Computed values

r2SCAN + spin-orbit coupling gives BeAs2 (P21/c) (remark: The undoped crystal's own electrons and holes change the coefficient by 10 μV/K or more up to 10¹⁸ per cm³ at 900 K, and the second set's often at heavier doping and lower temperature too. Those values hang on the gap, and on giving electrons and holes the same relaxation time. r2SCAN usually makes a gap too narrow. HSE06 gives these bands a gap of 1.40 eV) a undoped conductivity over relaxation time (best conducting, 600 K) of 0.0017 ×10¹⁸ per Ω m s, a undoped conductivity over relaxation time (best conducting, 900 K) of 0.074 ×10¹⁸ per Ω m s, a undoped conductivity over relaxation time (second, 600 K) of 0.00045 ×10¹⁸ per Ω m s, a undoped conductivity over relaxation time (second, 900 K) of 0.019 ×10¹⁸ per Ω m s, a undoped conductivity over relaxation time (third, 600 K) of 0.00014 ×10¹⁸ per Ω m s and a undoped conductivity over relaxation time (third, 900 K) of 0.0066 ×10¹⁸ per Ω m s. HSE06 + spin-orbit coupling predicts that electrons in Ba2Sn (Pnma) has a Seebeck coefficient at 300 K (doping 1e+18 per cm³) of -344 μV/K, a Seebeck coefficient at 300 K (doping 1e+19 per cm³) of -163 μV/K, a Seebeck coefficient at 300 K (doping 1e+20 per cm³) of -51 μV/K and a Seebeck coefficient at 300 K (doping 1e+21 per cm³) of -29 μV/K. r2SCAN + spin-orbit coupling gives conduction-band electrons in AgCu$_2$AsS$_4$ (I-42m) (remark: The undoped crystal's own electrons and holes change the coefficient by 10 μV/K or more up to 10¹⁸ per cm³ at 600 K and up to 10¹⁹ at 900 K, and the second set's often at heavier doping and lower temperature too. Those values hang on the gap, and on giving electrons and holes the same relaxation time. r2SCAN usually makes a gap too narrow. HSE06 gives these bands a gap of 1.21 eV) a Seebeck coefficient at 300 K (doping 1e+18 per cm³) of -280 μV/K, a Seebeck coefficient at 300 K (doping 1e+19 per cm³) of -161 μV/K, a Seebeck coefficient at 300 K (doping 1e+20 per cm³) of -104 μV/K and a Seebeck coefficient at 300 K (doping 1e+21 per cm³) of -41 μV/K. r²SCAN gives chalcopyrite ZnSiN$_2$ (T = 600 K) a lattice thermal conductivity within one 100 nm grain (a) of 8.6 W/(m K), a lattice thermal conductivity within one 100 nm grain (b) of 8.6 W/(m K) and a lattice thermal conductivity within one 100 nm grain (c) of 8.8 W/(m K). r²SCAN gives 14H-SiC (P3m1) (remark: without LO-TO splitting) a highest zone-center phonon frequency of 970 cm⁻¹. Measurements on SiC (3-layer polytype, F-43m) find a highest zone-centre phonon of 795 cm⁻¹ (Raman). r²SCAN gives SrGa$_2$Si$_2$O$_8$ feldspar an electronic permittivity of 2.67, an ionic permittivity of 5.42, a refractive index of 1.63, a birefringence of 0.016, a reflectance below the gap of 0.058 and an electronic polarisability of 15.6 Å³ per formula unit. r2SCAN+rVV10 gives K$_2$Pd$_3$Se$_4$ (potassium palladium selenide) (Fddd) a mean on site force constant (K) of 20 N/m, a mean on site force constant (Pd) of 166 N/m and a mean on site force constant (Se) of 123 N/m. r2SCAN+rVV10 predicts that C$_8$H$_{10}$Mn$_3$N$_8$O$_{10}$ (P2$_1$/c) has a mean phonon frequency (Mn) of 182 cm-1, a mean phonon frequency (C) of 948 cm-1, a mean phonon frequency (O) of 480 cm-1, a mean phonon frequency (N) of 679 cm-1 and a mean phonon frequency (H) of 1696 cm-1. r2SCAN+rVV10 predicts that K$_3$Bi$_3$HfSe$_8$ (potassium bismuth hafnium selenide) (R-3m) has a rms displacement at 298 K (Se, c) of 0.109 Å and a rms displacement at 298 K (Se, perpendicular to c) of 0.105 Å. r²SCAN gives YCoC (P42/mmc) (remark: may be too low, without LO-TO splitting) a highest phonon frequency of 853 cm-1. r²SCAN predicts that La$_2$OSeF$_2$ (P6$_3$/m) (T = 600 K) has a median free path (heat carriers) of 12 nm, a median speed (heat carriers) of 2.1 km/s and a median lifetime (heat carriers) of 5.2 ps. r²SCAN predicts that ZnAs$_2$ (zinc arsenide) (I4$_1$22) (remark: signs depend on the cell's orientation) has a Pockels coefficient (r41) of -0.21 pm/V. r²SCAN gives intermetallic FeIr$_2$ (Cmcm) a rms displacement along one axis at 0 K (Fe) of 0.040 Å and a rms displacement along one axis at 0 K (Ir) of 0.027 Å. HSE06 + spin-orbit coupling predicts that electrons in CuScTe2 (C2/m) has a highest power factor over relaxation time (with a coefficient of at least 100 microvolt per K, 300 K) of 14 ×10¹⁰ W/(m K² s). r²SCAN predicts that La$_2$InGaO$_6$ (lanthanum indium gallium oxide) (P2$_1$/c) has a mean phonon frequency (La) of 131 cm-1, a mean phonon frequency (In) of 188 cm-1, a mean phonon frequency (Ga) of 227 cm-1 and a mean phonon frequency (O) of 384 cm-1. r2SCAN+rVV10 and r2SCAN gives NaSnN (sodium tin nitride) (P6$_3$mc) (remark: signs depend on the cell's orientation) a piezoelectric stress coefficient (e15) of 0.44 C/m², a piezoelectric stress coefficient (e31) of 0.08 C/m² and a piezoelectric stress coefficient (e33) of 0.31 C/m².